First-principles data

With HSE, we obtain for GaAsSe3 [Cmc2_1] a theoretical minimum direct band gap of 1.70 eV.
With r²SCAN, we obtain for LaGe (lanthanum germanide) [Cmcm] an average volume per atom of 27.0 Å³/atom. Measurements on LaGe (Cmcm) find a volume of 26.46 Å³/atom (diffraction).
Calculations on CsNa2Sb (cesium sodium antimonide) [Pmmn] with HSE yield a theoretical VBM–CBM gap of 1.01 eV.
Calculations on intermetallic NdNi4Al6 [P-6m2] with r²SCAN yield a ρ_calc of 5.53 g/cm^3, an energy relative to the most stable decomposition products of 52 meV per atom and a DOS at the Fermi level of 0.49 per eV per atom.
Calculations on a (11-20) slab of ZnInPSe [R3m] with r2SCAN+rVV10 yield a surface energy γ of 0.69 J/m2.
Calculations on ordered Hf0.875Ti0.125O2 [P1] with a learned potential, at 300 K with vibrations, on a structure that the potential relaxed and DFT didn't yield a volume at 300 K from a machine-learned potential including vibrational effects of 10.98 Å³/atom.
Calculations on HgCd3Te4 [P-43m] with r2SCAN+rVV10 yield a B0 of 43 GPa.
With a learned potential, in random cells that it relaxed and DFT didn't, we obtain for RhZn [Pm-3m] (pair: Rh Zn) a MLFF-predicted energy of ordering for MLFF-relaxed structures not relaxed in DFT of 216 meV per atom.
With HSE, we obtain for Ba2WO5 (barium tungsten oxide) [P1] a theoretical minimum direct band gap of 4.55 eV, a ρ_calc of 5.70 g/cm^3 and an energy relative to the most stable decomposition products of 84 meV per atom. In experiments on Ba2WO5 (Pnma), the band gap is 3.9 eV (powder, UV-vis diffuse reflectance).
With r²SCAN, we obtain for intermetallic ReMnRh6 [P4/mmm] a formation enthalpy of -0.19 eV/atom.
Calculations on intermetallic Hf2NbAl [Fm-3m] with r²SCAN yield a B0 of 132 GPa.
Calculations on Bi4MnFe3O12 (bismuth manganese iron oxide) [P1] with HSE yield a total magnetic moment per atom of 0.05 μ_B/atom.
Calculations on a (011) slab of Ni3PtSi4 (nickel platinum silicide) [P2_1/m] (no spin) with r²SCAN yield an electron work function of 4.76 eV.
Calculations on MgHfO3 [R-3] with r²SCAN yield a ρ_calc of 7.27 g/cm^3, an energy relative to the most stable decomposition products of 56 meV per atom and an atomisation energy per atom of 6.73 eV/atom.
Calculations on the (10-10) surface of wurtzite AlN [P63mc] with r²SCAN yield an ionization energy (IE) calculated with a semilocal XC functional of 6.19 eV and an E_vac − E_CBM (semilocal DFT) of 1.31 eV. As measured, AlN (P63mc) has an ionisation energy of 9.5 eV (air-exposed epitaxial film, unchanged after sputter and anneal, synchrotron ARUPS) and an electron affinity of 1.9 eV.
Calculations on AgSn3Te4 [P2/c] with HSE yield a theoretical VBM–CBM gap of 0.00 eV.
With G0W0 with the Wannier-Mott model (from r2SCAN), we obtain for Tl2B2Se7 [C2/c] (remark: estimated for the indirect exciton, with the direct one at 2.44 eV, and with the binding by the Wannier-Mott model) a theoretical Eg^opt (G0W0+BSE) of 2.35 eV.
With r²SCAN, we obtain for CeFe4Sb12 (cerium iron antimonide) [Im-3] a site magnetic moment (max.) of 1.18 μ_B, a magnetic polarization J of 0.00 T and a spin polarization ratio at the Fermi energy (absolute value) of 100 %.
Calculations on Th3P4-type Nd3S4 with r²SCAN yield an average volume per atom of 22.6 Å³/atom. In experiments on it, the volume is 22.13 Å³/atom (diffraction).
With r2SCAN+U, we obtain for NaDyTi2O6 (sodium dysprosium titanium oxide) [Pmn2_1] (remark: 4f moments left out) a total magnetic moment per atom of 0.00 μ_B/atom.
Calculations on the (131) surface of Sc3Au4Zn2 [Amm2] with r²SCAN yield a surface energy γ of 1.18 J/m2.
With r2SCAN+rVV10, we obtain for a (11-26) slab of CuTaF6 (copper tantalum fluoride) [R-3] a surface energy γ of 0.30 J/m2.
Calculations on CaBiVO5 (calcium bismuth vanadium oxide) [Pbca] with r2SCAN+U yield a ρ_calc of 5.31 g/cm^3 and an energy relative to the most stable decomposition products of -37 meV per atom.
With r²SCAN, we obtain for the (10-12) surface of Hf2Ta2Al3 [P6/mmm] an electron work function of 4.09 eV.